Computed values

Task: estimate the r2SCAN result for HfTiIr6 (space group No. 225).
Answer: near-Fermi-level density of states (DOS, window half-width ≈ 0.4 eV) 0.708 states/eV per atom, maximum zone-centre vibrational frequency of the computational cell 214.4 cm^-1 and mixing enthalpy with respect to Pm-3m TiIr3 and Pm-3m HfIr3 17.28 meV atom⁻¹

Q: What does revTPSS give for Ni2BiPTe2 (space group No. 6)?
A: The near-Fermi-level density of states (DOS, window half-width ≈ 0.4 eV) is 0.470 states/eV per atom.

Q: What does LDA give for PbSi7C2Ge6 (space group No. 44)?
A: The near-Fermi-level density of states (DOS, window half-width ≈ 0.4 eV) is 0.225 states/eV per atom.

Q: What does WC give for Si5C (space group No. 187)?
A: The near-Fermi-level density of states (DOS, window half-width ≈ 0.4 eV) is 0.129 states/eV per atom.

Task: estimate the PBEsol+SOC result for Ba2CaRuO6 (space group No. 87) (remark: not the ground state).
Answer: near-Fermi-level density of states (DOS, window half-width ≈ 0.4 eV) 0.417 states/eV per atom, maximum local spin moment 1.144 μB and max. abs. orbital moment on a single atom 0.064 μB

Task: estimate the LDA result for PVO4 (space group No. 141).
Answer: near-Fermi-level density of states (DOS, window half-width ≈ 0.4 eV) 0.419 states/eV per atom, spin polarisation in the vicinity of the Fermi level 100 % and maximum local spin moment 1.822 μB
In the lab, PVO4 (Cmcm) shows an ordered moment of 0.8 μB (for V, at 2 K, by neutron diffraction, on a powder).

Q: What does mBEEF give for Sc3CoRuNi (space group I4/mmm) (remark: doubtful: a missing or small moment may come from starting with too little spin, or none)?
A: The near-Fermi-level density of states (DOS, window half-width ≈ 0.4 eV) is 0.423 states/eV per atom and the mixing enthalpy with respect to P4/mmm Sc3Ru2Ni and P4/mmm Sc3Co2Ni is 23.23 meV atom⁻¹.

Q: What does optB86b-vdW give for CrRh2Sn (space group No. 139)?
A: The near-Fermi-level density of states (DOS, window half-width ≈ 0.4 eV) is 0.582 states/eV per atom and the maximum local spin moment is 2.755 μB.

Task: estimate the r2SCAN+rVV10 result for CaPdCoP2 (space group F222).
Answer: near-Fermi-level density of states (DOS, window half-width ≈ 0.4 eV) 0.348 states/eV per atom, spin polarisation in the vicinity of the Fermi level -19.25 % and maximum local spin moment 1.471 μB

Task: estimate the HSE06 result for Y10CuAu (space group No. 139).
Answer: near-Fermi-level density of states (DOS, window half-width ≈ 0.4 eV) 1.166 states/eV per atom

Task: estimate the AM05 result for Pt3Sn4 (space group C2/m).
Answer: near-Fermi-level density of states (DOS, window half-width ≈ 0.4 eV) 0.345 states/eV per atom

Q: What does r2SCAN give for PdCu4In (space group No. 65)?
A: The near-Fermi-level density of states (DOS, window half-width ≈ 0.4 eV) is 0.331 states/eV per atom.

Q: What does PBEsol give for SrCuAl2Si (space group No. 5) (remark: doubtful: it relaxed to a cell whose proportions differ from the given one's by over 8%)?
A: The near-Fermi-level density of states (DOS, window half-width ≈ 0.4 eV) is 0.233 states/eV per atom and the maximum zone-centre vibrational frequency of the computational cell is 390.1 cm^-1.

Q: What does HISS give for Ti2MoNi (space group No. 65)?
A: The near-Fermi-level density of states (DOS, window half-width ≈ 0.4 eV) is 0.567 states/eV per atom.

Q: What does HSEsol+SOC give for MoCu2Al (space group No. 65)?
A: The near-Fermi-level density of states (DOS, window half-width ≈ 0.4 eV) is 0.213 states/eV per atom.

Task: estimate the r2SCAN+SOC result for BaCaMo4O8 (space group No. 38) ([001] axis strained by +3.6%, remaining dimensions unchanged).
Answer: near-Fermi-level density of states (DOS, window half-width ≈ 0.4 eV) 0.318 states/eV per atom, energy difference ΔE with respect to the unstrained lattice 16.22 meV atom⁻¹ and longitudinal stress in uniaxial tension (+) or compression (−) 11.89 GPa

Q: What does r2SCAN give for SrCaPt2Ge2Si4 (space group No. 38)?
A: The near-Fermi-level density of states (DOS, window half-width ≈ 0.4 eV) is 0.284 states/eV per atom, the maximum zone-centre vibrational frequency of the computational cell is 415.1 cm^-1 and the mixing enthalpy with respect to I4mm CaPtGeSi2 and I4mm SrPtGeSi2 is 2.602 meV atom⁻¹.

Q: What does LDA give for TiZn (space group No. 51) (at the lattice parameters of TiAl)?
A: The near-Fermi-level density of states (DOS, window half-width ≈ 0.4 eV) is 1.025 states/eV per atom.

Task: estimate the LDA result for Hf2TiFe6Sn3 (space group Immm).
Answer: near-Fermi-level density of states (DOS, window half-width ≈ 0.4 eV) 0.594 states/eV per atom

Task: estimate the HSE12s+SOC result for W4GeSi7 (space group P4mm).
Answer: near-Fermi-level density of states (DOS, window half-width ≈ 0.4 eV) 0.077 states/eV per atom

Q: What does BEEF-vdW give for Pd4Ge (space group P2/m)?
A: The near-Fermi-level density of states (DOS, window half-width ≈ 0.4 eV) is 0.516 states/eV per atom.

Q: What does OFR2 give for Pd2AuSn2 (space group No. 12)?
A: The near-Fermi-level density of states (DOS, window half-width ≈ 0.4 eV) is 0.306 states/eV per atom.

Q: What does revTPSS give for MnIr5 (space group No. 10)?
A: The near-Fermi-level density of states (DOS, window half-width ≈ 0.4 eV) is 0.918 states/eV per atom, the spin polarisation in the vicinity of the Fermi level is 21.66 % and the maximum local spin moment is 2.778 μB.

Q: What does rMS-RPBEl give for Ti6TeSe3 (space group No. 38)?
A: The near-Fermi-level density of states (DOS, window half-width ≈ 0.4 eV) is 0.610 states/eV per atom.